First-principles data

When Ge2 Sc2 Se5 (P3̄m1) is calculated with DFT-LDA, the V/N is 22.2 Å³/atom.

In the lab, TiO2 (P42/mnm) shows a volume of 10.41 Å³/atom (diffraction). We ran DFT (PBE) on fluorite titania (Fm3̄m) and found that its V/N is 9.4 Å³/atom.

When Si3CSn2 (P3m1) (at 8 GPa) is calculated with DFT-LDA, the V/N is 16.5 Å³/atom.

When Al2 Ca1 Hf1 O6 (Imm2) is calculated with SevenNet-l3i5 (machine-learned potential), the V/N is 10.1 Å³/atom.